Calculated properties

With G₀W₀@r2SCAN, we obtain for trigonal Lu2O2S [P-3m1] a smallest direct quasiparticle gap from G0W0 on top of r2SCAN of 4.78 eV and a G₀W₀/r²SCAN gap difference Eg(direct) − Eg(fundamental) of 0.04 eV. Experimentally, it has a band gap of 4.48 eV (powder, diffuse reflectance).
Calculations on orthorhombic Cs2PtAs2 [Cmcm] (start: r²SCAN) with G₀W₀@r2SCAN yield a smallest direct quasiparticle gap from G0W0 on top of r2SCAN of 2.31 eV and a G₀W₀/r²SCAN gap difference Eg(direct) − Eg(fundamental) of 0.24 eV.
Calculations on monoclinic ZnBe3ReN5 [P21] with G₀W₀@r2SCAN yield a smallest direct quasiparticle gap from G0W0 on top of r2SCAN of 2.45 eV and a G₀W₀/r²SCAN gap difference Eg(direct) − Eg(fundamental) of 0.05 eV.
Calculations on cubic Cs2HgCdF6 [Fm-3m] (start: r²SCAN) with G₀W₀@r2SCAN yield a smallest direct quasiparticle gap from G0W0 on top of r2SCAN of 4.87 eV and a G₀W₀/r²SCAN gap difference Eg(direct) − Eg(fundamental) of 0.00 eV.
Calculations on double perovskite Ba2InTaO6 with G₀W₀@r2SCAN yield a smallest direct quasiparticle gap from G0W0 on top of r2SCAN of 6.39 eV and a G₀W₀/r²SCAN gap difference Eg(direct) − Eg(fundamental) of 0.00 eV.
Calculations on rhombohedral LiZnPO4 [R3] with G₀W₀@r2SCAN yield a smallest direct quasiparticle gap from G0W0 on top of r2SCAN of 7.75 eV and a G₀W₀/r²SCAN gap difference Eg(direct) − Eg(fundamental) of 0.00 eV.
With G₀W₀@r2SCAN, we obtain for orthorhombic BaTiO3 [C2221] (start: r²SCAN) a smallest direct quasiparticle gap from G0W0 on top of r2SCAN of 3.92 eV and a G₀W₀/r²SCAN gap difference Eg(direct) − Eg(fundamental) of 0.00 eV. As measured, BaTiO3 (tetragonal, P4mm) has a smallest direct gap of 3.05 eV (single crystal, 298 K, from k^2 extrapolation, optical absorption edge).
Calculations on monoclinic Na2C2 [C2/m] (start: r²SCAN) with G₀W₀@r2SCAN yield a smallest direct quasiparticle gap from G0W0 on top of r2SCAN of 6.78 eV and a G₀W₀/r²SCAN gap difference Eg(direct) − Eg(fundamental) of 0.01 eV.
Calculations on CdGeP2 [Pna21] (start: r²SCAN) with G₀W₀@r2SCAN yield a smallest direct quasiparticle gap from G0W0 on top of r2SCAN of 1.88 eV and a G₀W₀/r²SCAN gap difference Eg(direct) − Eg(fundamental) of 0.02 eV. When CdGeP2 (I-42d) is measured, the band gap is 1.72 eV.
Calculations on trigonal AgGaP2S6 [P-31c] with G₀W₀@r2SCAN yield a smallest direct quasiparticle gap from G0W0 on top of r2SCAN of 2.29 eV and a G₀W₀/r²SCAN gap difference Eg(direct) − Eg(fundamental) of 0.17 eV.
With G₀W₀@r2SCAN, we obtain for rhombohedral Ba3Cd2O3S2 [R3m] (start: r²SCAN) a smallest direct quasiparticle gap from G0W0 on top of r2SCAN of 3.59 eV and a G₀W₀/r²SCAN gap difference Eg(direct) − Eg(fundamental) of 0.20 eV.
Calculations on Cs2SnO3 [Cmcm] (start: r²SCAN) with G₀W₀@r2SCAN yield a smallest direct quasiparticle gap from G0W0 on top of r2SCAN of 4.91 eV and a G₀W₀/r²SCAN gap difference Eg(direct) − Eg(fundamental) of 0.00 eV.
Calculations on rhombohedral LiInSe2 [R-3m] with G₀W₀@r2SCAN yield a smallest direct quasiparticle gap from G0W0 on top of r2SCAN of 2.27 eV and a G₀W₀/r²SCAN gap difference Eg(direct) − Eg(fundamental) of 0.31 eV. In experiments on LiInSe2 (orthorhombic, Pna21), the band gap is 2.86 eV (direct).
With G₀W₀@r2SCAN, we obtain for trigonal KAl(SO4)2 [P-3] a smallest direct quasiparticle gap from G0W0 on top of r2SCAN of 10.10 eV and a G₀W₀/r²SCAN gap difference Eg(direct) − Eg(fundamental) of 0.18 eV.
With G₀W₀@r2SCAN, we obtain for monoclinic Rb2SeS4 [C2/m] a smallest direct quasiparticle gap from G0W0 on top of r2SCAN of 2.93 eV and a G₀W₀/r²SCAN gap difference Eg(direct) − Eg(fundamental) of 0.15 eV.
With G₀W₀@r2SCAN, we obtain for chalcopyrite CaGeN2 a smallest direct quasiparticle gap from G0W0 on top of r2SCAN of 4.33 eV and a G₀W₀/r²SCAN gap difference Eg(direct) − Eg(fundamental) of 0.00 eV.
With G₀W₀@r2SCAN, we obtain for low kalsilite (KAlSiO4) a smallest direct quasiparticle gap from G0W0 on top of r2SCAN of 8.15 eV and a G₀W₀/r²SCAN gap difference Eg(direct) − Eg(fundamental) of 0.10 eV.
With G₀W₀@r2SCAN, we obtain for monoclinic Sr2As2O3Se2 [C2/c] (start: r²SCAN) a smallest direct quasiparticle gap from G0W0 on top of r2SCAN of 3.94 eV and a G₀W₀/r²SCAN gap difference Eg(direct) − Eg(fundamental) of 0.09 eV.
Calculations on tetragonal PON [I-4m2] (start: r²SCAN) with G₀W₀@r2SCAN yield a smallest direct quasiparticle gap from G0W0 on top of r2SCAN of 7.84 eV and a G₀W₀/r²SCAN gap difference Eg(direct) − Eg(fundamental) of 0.00 eV.
Calculations on triclinic ordered Se3Br1.5Cl0.5 [P1] (start: r²SCAN) with G₀W₀@r2SCAN yield a smallest direct quasiparticle gap from G0W0 on top of r2SCAN of 1.89 eV and a G₀W₀/r²SCAN gap difference Eg(direct) − Eg(fundamental) of 0.04 eV.
Calculations on MgIn2Se4 [P21/m] (start: r²SCAN) with G₀W₀@r2SCAN yield a smallest direct quasiparticle gap from G0W0 on top of r2SCAN of 2.24 eV and a G₀W₀/r²SCAN gap difference Eg(direct) − Eg(fundamental) of 0.02 eV.
Calculations on hexagonal NaNbSe2 [P63/mmc] (start: r²SCAN) with G₀W₀@r2SCAN yield a smallest direct quasiparticle gap from G0W0 on top of r2SCAN of 1.62 eV and a G₀W₀/r²SCAN gap difference Eg(direct) − Eg(fundamental) of 0.62 eV.
Calculations on Cs2ZrF6 [Fm-3m] with G₀W₀@r2SCAN yield a smallest direct quasiparticle gap from G0W0 on top of r2SCAN of 11.44 eV and a G₀W₀/r²SCAN gap difference Eg(direct) − Eg(fundamental) of 0.00 eV.
With G₀W₀@r2SCAN, we obtain for orthorhombic LaP3O9 [C2221] (start: r²SCAN) a smallest direct quasiparticle gap from G0W0 on top of r2SCAN of 9.05 eV and a G₀W₀/r²SCAN gap difference Eg(direct) − Eg(fundamental) of 0.00 eV.